We ran r²SCAN on TlAgTe (space group Pnma) and found that its theoretical band gap is 0.89 eV. We ran HSE06 on Li4Br3Cl (space group Pm-3m) and found that its theoretical band gap is 6.63 eV. When cuprostibite (dicopper antimonide) is calculated with GGA-PBEsol, the theoretical band gap is 0.00 eV. In the lab, Cu2Sb (P4/nmm) shows a band gap of 0 eV (a metal, no gap). We ran HSE06 on BaTiO3 (space group P4bm) and found that its theoretical band gap is 3.53 eV. When BaTiO3 (tetragonal, P4mm) is measured, the band gap is 3.3 eV. We ran r²SCAN+rVV10 on NaSrP (space group P$\bar{6}$2m) and found that its theoretical band gap is 1.76 eV. When Tl$_4$Al$_3$Ge$_3$O$_{12}$Cl (space group P$\bar{4}$3n) is calculated with DD-r²SCANH with spin-orbit coupling, the theoretical band gap is 5.93 eV. We ran DD-r²SCANH with spin-orbit coupling on CsH$_2$PO$_4$ (CDP) (space group Fdd2) and found that its theoretical band gap is 9.77 eV. When NaNbS$_3$ (space group Pna2$_1$) is calculated with G0W0 with spin-orbit coupling, the theoretical band gap is 1.31 eV. When Ge$_2$Te$_3$I$_4$ (space group R$\bar{3}$m) is calculated with HSE06, the theoretical band gap is 1.11 eV. When BaZn$_3$V$_2$O$_8$(OH)$_2$ (space group R$\bar{3}$m) is calculated with HSE06, the theoretical band gap is 4.66 eV. We ran HSE06 on Tl$_6$Si$_2$O$_7$ (space group R$\bar{3}$) and found that its theoretical band gap is 2.83 eV. We ran GW (G0W0@r²SCAN) on TlCl (thallous chloride) (space group Cmcm) (start: r²SCAN) and found that its theoretical band gap is 3.95 eV. Experiment gives TlCl (Pm-3m) a band gap of 3.2 eV (single crystal, luminescence excitation spectra). We ran GW (G0W0@r²SCAN) on RbGeCl$_3$ (rubidium germanium chloride) (space group R3m) and found that its theoretical band gap is 2.98 eV. Experiment gives RbGeCl3 (P21/m) an optical gap of 3.9 eV (powder, UV-visible absorption edge). When Mo$_2$PH (space group P6$_3$/mmc) is calculated with r²SCAN, the theoretical band gap is 0.00 eV. When KLaSnSe$_4$ (space group P2$_1$) is calculated with r²SCAN, the theoretical band gap is 2.17 eV. When CdSbS$_2$Br (space group C2/m) is calculated with HSE06+D3, the theoretical band gap is 2.35 eV. When K$_2$PtH$_6$ (potassium hexahydridoplatinate) (space group Fm$\bar{3}$m) is calculated with HSE06, the theoretical band gap is 5.04 eV. We ran HSE06 on BeGeN$_2$ (space group P$\bar{4}$m2) and found that its theoretical band gap is 4.34 eV. In experiments on BeGeN2 (Pmc21), the band gap is 4.9 eV (powder, diffuse reflectance). We ran HSE06 on Rb$_2$ZnH$_4$ (space group Pnma) and found that its theoretical band gap is 5.19 eV. When Na$_2$AuP (space group Cmcm) is calculated with HSE06, the theoretical band gap is 0.77 eV. We ran HSE06 on NbTe$_4$I (space group P$\bar{1}$) and found that its theoretical band gap is 0.74 eV. We ran HSE06 on KNaO (space group P4/nmm) and found that its theoretical band gap is 3.95 eV. We ran HSE06 on Na$_2$CaSbH (space group P4/mmm) and found that its theoretical band gap is 1.08 eV. When RbPtSb (space group P2$_1$/c) is calculated with r²SCAN+rVV10, the theoretical band gap is 0.00 eV. When Ge2O3 (space group R-3) is calculated with rev-vdW-DF2, the theoretical band gap is 3.02 eV. When FrLaO$_2$ (space group P4/nmm) is calculated with HSE06, the theoretical band gap is 3.77 eV. When Na$_2$MgH$_4$ (space group I4/mmm) is calculated with HSE06, the theoretical band gap is 4.56 eV. We ran GGA-PBEsol on NaCa$_2$Cu$_6$Ge$_6$ (space group I4/mmm) and found that its theoretical band gap is 0.00 eV. We ran HSE06 on AgCuSnS3 (space group Cc) and found that its theoretical band gap is 0.72 eV. We ran HSE06 on KBi (space group Cmcm) and found that its theoretical band gap is 0.00 eV. When CaY2Se4 (space group I-42d) is calculated with DD-r²SCANH with spin-orbit coupling, the theoretical band gap is 2.74 eV. When CsCdSb (space group P6$_3$/mmc) (start: r²SCAN) is calculated with GW (G0W0@r²SCAN), the theoretical band gap is 0.57 eV.